Crystal & Symmetry & System & Theory & Remark & Result & observed \\
\hline
NbO & Pm-3m & Cu_Nb, 1 in 12 & DFT-r2SCAN & - & density of states within about 0.4 eV of the Fermi level 0.378 states/eV per atom & - \\
FeB4 & P63/mmc & (10-10) surface, 7.4 Å film & DFT-PBEsol & - & surface energy 2.50 J/m2 & - \\
EuAu2Ge2 & I4/mmm & (1 0 0)-oriented surface, 8.8 Å film & DFT-PBEsol & - & calculated band gap 0.00 eV & - \\
MgHfAs2 & R-3m & (10-10)-oriented surface, 6.6 Å film & DFT-HSE06 & doubtful: it includes the strain energy of another functional's geometry & surface energy 1.23 J/m2 & - \\
FrPbSb & C2/m & - & SG4 & - & density of states within about 0.2 eV of the Fermi level 0.188 states/eV per atom & - \\
ThNI & - & Br_I in a sheet, 12.5% Br & r²SCAN+rVV10 & - & ionization energy 6.25 eV & - \\
Ag3SbSe3 & R-3 & Bi substituting for Sb, 1 in 4 & DFT-HSE06 & - & substitution energy -0.45 eV & - \\
CsSrBi & P4/nmm & - & DFT (LDA) & doubtful & hole mass (harmonic mean over directions) 0.961 m_e & - \\
Rb2CoF6 & Fm-3m & - & DFT-r2SCAN & - & volume 17.0 Å³/atom & volume 16.82 Å³/atom (diffraction) \\
MgPt4Ni4 & I4/mmm & - & PBEsol+DMFT & - & largest lasting moment of a d shell in the paramagnet 0.287 μB; largest instantaneous moment of a d shell 1.036 μB; mass enhancement of the quasiparticles 1.716 & - \\
NbSn3S8 & - & Ta substituting for Nb in a sheet, 1 in 4 & DFT-HSE06 & - & work function 5.77 eV & - \\
SrRu2O6 & P63/mcm & (10-11) surface, 8.3 Å film & WC & - & work function 4.55 eV & - \\
CaNi2In2 & I4/mmm & Ca_In^{0}, 25-atom cell, from the pure elements & TM & doubtful: it includes the strain energy of another functional's geometry & formation energy 0.72 eV & - \\
ScRu2Bi & Fm-3m & - & PET-MAD-S 1.6 (machine-learned potential) & without LO-TO splitting & highest zone-center phonon frequency 236 cm-1 & - \\
Ta2NbMo5 & I4/mmm & - & HSE12s & - & calculated band gap 0.00 eV & - \\
Ti2NbCo3 & Imma & Co_Ti^{0} (12-fold site), 24-atom cell, from the pure elements & DFT-r2SCAN & - & formation energy 0.13 eV & - \\
CaMg2AsSb & P3m1 & (11-20) surface, 6.7 Å film & DFT-r2SCAN & - & surface energy 0.80 J/m2 & - \\
Nb2Rh & I4/mcm & (1 0 1)-oriented surface, 10.0 Å film & DFT-HSE06 & - & density of states within about 0.2 eV of the Fermi level 0.793 states/eV per atom & - \\
IrSF & P3m1 & two-dimensional crystal, 2 layers & rVV10 & doubtful & electron affinity 4.09 eV & - \\
MnSbS2Cl & Pnma & (0 1 0)-oriented surface, 5.7 Å film & DFT-PBEsol & not the ground state & electron affinity 4.44 eV & - \\
Y4PdCu2Zn & R-3m & (11-20) surface, 7.3 Å film & DFT-HSE06 & - & calculated band gap 0.00 eV & - \\
CaLaAl2Si2 & P-3m1 & Na_Ca, 1 in 4 & DFT-r2SCAN & - & lattice constant a 4.203 Å; lattice constant c 8.974 Å; mean distance from the doped site to its 12 nearest neighbours 3.287 Å; change in volume per atom 0.658 % & - \\
CaHf2Ni9 & R-3m & neutral Hf vacancy, 36-atom cell & DFT-PBEsol & - & density of states within about 0.4 eV of the Fermi level 1.073 states/eV per atom; spin polarisation near the Fermi level -12.44 %; net spin moment of the cell 3.402 μB; largest spin moment on one atom 0.180 μB & - \\
Mg3ZnO4 & C2/m & - & DFT (LDA) & - & calculated widest gap near the Fermi level 2.427 eV; calculated gap between filled and empty levels 2.427 eV & - \\